crystal  symmetry  system  functional  remark  result  lab value
Ir11Ni  P-6m2  Cu substituting for Ir (site 5 of 6), 2.27% Cu  PBE  -  DOS near E_F (about ±0.4 eV) 1.265 states/eV per atom  -
InAlAsSb  P3m1  (11-20) surface, 8.6 Å film  PBE  -  surface energy 0.42 J/m^2  -
hexagonal CsLuS2  P63/mmc, no. 194  -  PBEsol  -  lattice parameter a 3.949 angstrom; c 15.78 angstrom; calculated density 5.797 g cm⁻³; ⟨d_NN⟩ 2.866 angstrom; closest atom–atom distance 2.689 angstrom  a = 3.98 Å
monoclinic ordered Si0.5Ge0.5  C2/c, no. 15  -  PBEsol  -  average volume per atom 21.3 Å^3/atom  -
monoclinic ordered GaTe0.375Se0.375S0.25  Pm, no. 6  neutral vacancy on the S sublattice (V_S) (site 1 of 2), 32-atom supercell, referenced to the pure elements  PET-OMat-S (machine-learned potential)  doubtful: it includes the strain energy of another functional's geometry  energy of formation 2.90 eV  -
full-Heusler TiRu2Al(110)  -  8.5 Å thick film  LDA  doubtful: it includes the strain energy of another functional's geometry  surface energy 2.70 J/m^2  -
Si4Ge3Sn  P3m1  neutral Ge-on-Si antisite (next to 4 Ge), 32-atom cell, from the pure elements  optB86b-vdW  doubtful: it includes the strain energy of another functional's geometry  energy of formation -0.05 eV  -
GaAs  -  -  LDA  -  m_h* (harmonic average over directions) 0.068 m0  hole mass 0.5 m_e (zinc blende)